DFT results

Formula & Symmetry & Case & Method & Result & expt. \\
\hline
1T-PtS2 & - & - & r2SCAN+D4 & density 7.58 g/cm³; energy above competing phases -87 meV/atom & density = 7.85 g/cm³ (300 K) \\
LiPdBi & F-43m, No. 216 & - & r2SCAN & magnetic moment 0.0 μB per atom & - \\
Y2AsPo5 & Amm2, No. 38 & - & r2SCAN+rVV10 & width of the hyperbolic range of photon energy 1.07 eV; chroma C* 14; lightness L* 74; redness a* 10; yellowness b* 9; least plasma energy over polarisations 0.63 eV & - \\
Sn3Sb5 & P-3m1, No. 164 & - & r2SCAN & calculated band gap 0.0 eV & - \\
NiS & R3m & - & r2SCAN & volume 15 Å³ per atom & volume = 14.02 Å³/atom (diffraction) \\
RbSbTe2 & R-3m, No. 166 & start: r²SCAN & GW (G0W0@r2SCAN) & calculated band gap 1.3 eV & - \\
LaCl & P63/mmc & - & phonons alone in PBEsol, at 300 K & mean free path of electrons at 300 K 11.6 nm & - \\
TeBr2Cl2 & I-42m, No. 121 & - & HSE06 & calculated least direct gap 3.52 eV & - \\
Lu4S5 & I4/m, No. 87 & - & r2SCAN & least plasma energy over polarisations 3.87 eV; share of sunlight that a flat surface absorbs 52 %; transmittance of daylight through a film 200 nm thick 12 % & - \\
ZnBeP2Se6 & R3, No. 146 & - & HSE06 & calculated least direct gap 2.60 eV & - \\
CsI2Br & R3m, No. 160 & - & r2SCAN & volume 45 Å³ per atom & - \\
CaTiN2 & Pmmn & - & a calculation of effective masses (r2SCAN on HSE06's structure, without spin-orbit coupling) & mean hole mass in r2SCAN 0.63 mₑ; density-of-states mass of the electrons 1.14 mₑ; electron mass in the lightest direction 0.21 mₑ; electrons' distance to the next band at their edge 1.71 eV; density-of-states mass of the holes 0.85 mₑ; hole mass in the lightest direction 0.45 mₑ & - \\